Benchmark for Ba2PrNbO6 (P21/c)

Volume: experiment: 15.77 Å³/atom (diffraction) | calculated: r²SCAN 16.06 Å³/atom; r2SCANh 15.96 Å³/atom